Simulation summary

Measurements on CuGaO2 (R-3m) find a bulk modulus of 202 GPa (delafossite, powder). We ran DFT (PBEsol) on delafossite copper(I) gallium oxide and found that its B0 is 167 GPa.
In the lab, unstrained GeTe (rhombohedral, R3m) shows a bulk modulus of 38.7 GPa (ceramic, 300 K, derived from ultrasonic sound velocities). When alpha-germanium(II) telluride (R3m, No. 160) (+1.6% biaxial strain in the (0001) plane) is calculated with DFT (PBEsol), the B0 is 41 GPa.
When the Ti-Mo compound TiMo3 (P2/m, No. 10) is calculated with r2SCAN meta-GGA, the B0 is 227 GPa.
We ran DFT (PBE) on SrZn2As2 (P-3m1) and found that its B0 is 55 GPa.
As measured, Mo (Im-3m) at ambient pressure has a bulk modulus of 261 GPa (293 K). We ran DFT (PBE) on body-centered cubic molybdenum (at 7.5 GPa) and found that its B0 is 292 GPa.
When Cu (Fm-3m) is measured, the bulk modulus is 139 GPa (99.90% pure). When fcc copper is calculated with DFT (PBE), the B0 is 145 GPa.
When GaB2N2P (I-4m2, No. 119) is calculated with MACE-MPA-0 (machine-learned potential), the B0 is 168 GPa.
When MgZnSe2 (magnesium zinc selenide) (R3m, No. 160) is calculated with DFT (PBEsol), the B0 is 55 GPa.
When Ta2TiB6 (tantalum titanium boride) (R-3m, No. 166) is calculated with PET-OMAD-S (machine-learned potential), the B0 is 252 GPa.
In experiments on NbC (Fm-3m), the bulk modulus is 281 GPa (powder, synchrotron X-ray diffraction in a diamond anvil cell to 38 GPa). We ran DFT (PBEsol) on niobium(IV) carbide (P6_3/mmc, No. 194) and found that its B0 is 316 GPa.
When antiperovskite Sc3BIn is calculated with PET-OMAD-S (machine-learned potential), the B0 is 75 GPa.
When AuCu3-type LuPt3 is calculated with PET-OMAD-S (machine-learned potential), the B0 is 190 GPa.
Experiment gives Be (hcp, P63/mmc) at ambient pressure a bulk modulus of 110 GPa (298 K, annealed). We ran PET-OMAD-S (machine-learned potential) on Be (P63/mmc) (at 1.5 GPa) and found that its B0 is 127 GPa.
We ran DFT (PBEsol) on potassium magnesium hydride (Pm-3m, No. 221) (-2.25% uniaxial strain along [111]) and found that its B0 is 40 GPa.
We ran PET-OMat-S (machine-learned potential) on Al2AsSb (P-4m2, No. 115) and found that its B0 is 57 GPa.
When NbW3 (Fm-3m) is calculated with DFT (PBE), the B0 is 270 GPa.
When MgZnO2 (magnesium zinc oxide) (P-6m2, No. 187) (+2% uniaxial strain along [1-100]) is calculated with DFT (PBEsol), the B0 is 141 GPa.
When chalcopyrite zinc tin diarsenide (I-42d, No. 122) is calculated with PET-OMAD-S (machine-learned potential), the B0 is 58 GPa.
As measured, RbF (Fm-3m) has a bulk modulus of 26.65 GPa (rock salt, 295 K, isothermal, from single-crystal constants, ultrasonic pulse). We ran DFT (PBE) on rock-salt rubidium fluoride and found that its B0 is 25 GPa.
When B2 PdCu is calculated with DFT (PBE), the B0 is 154 GPa.
We ran PET-OMAD-S (machine-learned potential) on ZnCd3S4 (zinc cadmium sulfide) (P-43m, No. 215) and found that its B0 is 64 GPa.
We ran PET-OMAD-S (machine-learned potential) on BaGaSnH (P3m1) and found that its B0 is 40 GPa.
When Zr2VCN2 (P-3m1, No. 164) is calculated with SevenNet-0 (machine-learned potential), the B0 is 271 GPa.
When LiZn (Pmma) is calculated with DFT (PBEsol), the B0 is 43 GPa.